How well do first-principles methods describe NaBaP3O6N3H3 (C2/m)?

### Volume
| source | value | notes |
|---|---|---|
| DFT (r2SCAN) | 11.77 Å³/atom | calculated |
| measured | 11.78 Å³/atom | diffraction |